{"compound": "AgNO₃", "space_group": "R3̄c, no. 167", "method": "r2SCAN", "theoretical energy gap [eV]": 1.94}
{"compound": "NaLiMn₄S₈", "space_group": "F4̄3m, no. 216", "system": "at 15 GPa", "method": "r2SCAN", "magnetic moment [Bohr magnetons per atom]": 0.72}
{"compound": "CsMgBi", "space_group": "P4/nmm, no. 129", "method": "PBEsol", "volume [A^3/atom]": 37.4}
{"compound": "TbReFe₁₁", "space_group": "Imm2, no. 44", "method": "PBE", "ΔHf [eV/atom]": -0.02}
{"compound": "Au₂PbS₃", "space_group": "Cc, no. 9", "method": "PBE", "cell parameter a [angstrom]": 7.793, "b lattice parameter [angstrom]": 16.08, "lattice parameter c [angstrom]": 6.718, "mass density [g cm⁻³]": 5.503, "mean nearest-neighbour distance [angstrom]": 2.380, "conventional-cell β [°]": 91.51}
{"compound": "Sr₃SnZr₂O₉", "space_group": "Cmmm, no. 65", "system": "at 12 GPa", "method": "r2SCAN", "electron effective mass [m_e]": 0.83}
{"compound": "CrSnO₃", "space_group": "R3, no. 146", "method": "r2SCAN", "remark": "not the ground state", "electronic DOS in a window of about ±0.2 eV centered on the Fermi energy [states/eV per atom]": 0.416, "spin polarization ratio near the Fermi energy [%]": 0.55, "highest spin moment of any atom [μB]": 2.655}
{"compound": "ScBN₂", "space_group": "Amm2, no. 38", "system": "on the lattice of AlBN2", "method": "rev-vdW-DF2", "mean nearest-neighbour distance [angstrom]": 1.513, "mean distance d_avg of the 3 nearest atoms from the Sc site [angstrom]": 1.851}
{"compound": "alpha-quartz-type CO₂", "system": "at 9 GPa", "lab value": "CO2 (Pa-3) at ambient pressure: volume 14.82 Å³/atom (150 K, diffraction)", "method": "PET-OMAD-S+D3(BJ) (machine-learned potential)", "volume [A^3/atom]": 6.8}
{"compound": "Mg₂CrO₄", "space_group": "I4/mmm, no. 139", "system": "on the lattice of Cd2CrO4", "method": "revPBE+U", "magnetic moment [Bohr magnetons per atom]": 0.29}
{"compound": "Ga₆InAlN₈", "space_group": "P4̄2m, no. 111", "system": "+0.5% biaxial strain in the (001) plane", "method": "PBEsol", "strain energy [meV atom⁻¹]": 0.386, "mean in-plane stress σ∥ (positive = tensile) [GPa]": 1.164}
{"compound": "MoSeTe", "space_group": "P6₃mc, no. 186", "system": "at 2 GPa", "method": "MS2", "electron effective mass [m_e]": 0.49}
{"compound": "MgY₄ScIr₂", "space_group": "R3̄m, no. 166", "method": "LDA", "electronic DOS in a window of about ±0.2 eV centered on the Fermi energy [states/eV per atom]": 0.872}
{"compound": "Ca2Si2AsP2Br3", "space_group": "Cm", "method": "LDA", "theoretical energy gap [eV]": 0.00}
{"compound": "PbSrRu2O6", "space_group": "Imm2", "method": "PBE", "magnetic moment [Bohr magnetons per atom]": 0.37}
{"compound": "Al₄PAs₂Sb", "space_group": "Pmm2, no. 25", "system": "+1% uniaxial strain along [001]", "method": "PW91", "theoretical minimum direct band gap [eV]": 0.967}
{"compound": "Ge₂MnTe₄", "system": "isolated sheet", "method": "rev-vdW-DF2", "electronic DOS in a window of about ±0.2 eV centered on the Fermi energy [states/eV per atom]": 0.439, "spin polarization ratio near the Fermi energy [%]": -20.69, "highest spin moment of any atom [μB]": 3.067}
{"compound": "CrGaO₃", "space_group": "R32, no. 155", "system": "+0.75% biaxial strain in the (0001) plane", "method": "PET-OMat-S (machine-learned potential)", "strain energy [meV atom⁻¹]": 1.301, "mean in-plane stress σ∥ (positive = tensile) [GPa]": 2.741}
{"compound": "Ca₃SbPO₈", "space_group": "R3m, no. 160", "method": "PBE", "electron effective mass [m_e]": 0.45}
{"compound": "Zn₅Al₃", "space_group": "F222, no. 22", "method": "LDA", "mass density [g cm⁻³]": 5.846, "mean nearest-neighbour distance [angstrom]": 2.694, "cell parameter a [angstrom]": 5.388, "b lattice parameter [angstrom]": 7.761, "lattice parameter c [angstrom]": 11.08, "mean distance d_avg of the 12 nearest atoms from the Zn site [angstrom]": 2.734}
{"compound": "HfSiO4", "space_group": "P-4m2", "lab value": "HfSiO4 (I41/amd): volume 10.73 Å³/atom (diffraction)", "method": "PBE", "volume [A^3/atom]": 10.5}
{"compound": "MgH₄ZnO₄", "space_group": "P2/m, no. 10", "system": "+2.4% biaxial strain in the (100) plane", "method": "PBE+D4", "theoretical minimum direct band gap [eV]": 2.884}
{"compound": "HfZr₃O₈", "space_group": "P4̄m2, no. 115", "system": "+5.4% shear strain between [110] and [001]", "method": "PBEsol", "mean nearest-neighbour distance [angstrom]": 2.066, "distance from hafnium to the closest atom in its first coordination shell [angstrom]": 2.056, "longest center-to-vertex distance in the Hf coordination polyhedron [angstrom]": 2.071}
{"compound": "LiLaHfTiO₆", "space_group": "F4̄3m, no. 216", "system": "at 5 GPa", "method": "PBE", "cell parameter a [angstrom]": 7.911, "mass density [g cm⁻³]": 6.282, "mean nearest-neighbour distance [angstrom]": 2.112, "distance from titanium to the closest atom in its first coordination shell [angstrom]": 1.928, "longest center-to-vertex distance in the Ti coordination polyhedron [angstrom]": 1.928, "volume strain εV [%]": -2.644}